Simulation summary

crystal; symmetry; system; functional; remark; result; expt.
plumbous oxide; P4/nmm, #129; -; HSE06+D3; of the electrons alone, at long wavelengths; "refractive index 2.43; birefringence 0.110"; refractive index 2.665 (litharge), size of the birefringence 0.13 (litharge, at 671 nm, ordinary minus extraordinary index, Li light)
Ga4SnSe7; Pc, #7; -; LAK; -; energy of formation -0.68 eV per atom; -
Cu4O3; I41/amd; -; RPBE; -; theoretical band gap 0.06 eV; Cu4O3 (I41/amd): band gap 1.34 eV (film, UV-visible transmission)
L12 scandium trialuminide; -; -; r2SCAN+D4; -; energy of formation -0.48 eV per atom; formation enthalpy -174 kJ/mol (L12 ordered cubic, 300 K)
3C-carborundum; F-43m, #216; -; r2SCAN0; -; lattice constant a 4.337 Å; a = 4.358 Å (β)
orthorhombic lanthanum rhodium oxide; -; on the r2SCAN structure; G₀W₀@r2SCAN, plus r2SCAN's shift by spin-orbit coupling; -; theoretical band gap 1.61 eV; band gap 1.35 eV
sphene (calcium titanosilicate); C2/c, #15; -; HSE06+D3; -; "isotropic shear modulus 76.6 GPa; isotropic Young's modulus 195 GPa; isotropic Poisson's ratio 0.273; elastic constant C11 222 GPa; elastic constant C12 83.8 GPa; elastic constant C13 67.9 GPa"; -
Cd4P2I3; Pbca; -; vdW-DF-cx; -; energy of formation -0.32 eV per atom; -
ZnCr2O4; Fd-3m; -; r2SCAN+U; -; energy of formation -2.26 eV per atom; formation enthalpy -1548.1 kJ/mol (298 K)
rock-salt gadolinium monoarsenide; -; on the r2SCAN+rVV10 structure; PBEsol with Hubbard-I f levels; -; theoretical band gap 0.00 eV; -
C15 ZrFe2; Fd-3m; -; revTPSS; -; "isotropic shear modulus 80.6 GPa; isotropic Young's modulus 208 GPa; isotropic Poisson's ratio 0.292; elastic constant C11 250 GPa; elastic constant C12 126 GPa; elastic constant C13 126 GPa"; shear modulus 75.6 GPa (C15 Laves, polycrystal, corrected for porosity, ultrasonic pulse-echo), Young's modulus 186 GPa (polycrystal, sound velocities), Poisson's ratio 0.26 (polycrystal, derived from the sound-velocity E and G of Okada et al.)
A15 triniobium germanide; -; -; revTPSS; -; net moment 0.00 μB per atom; -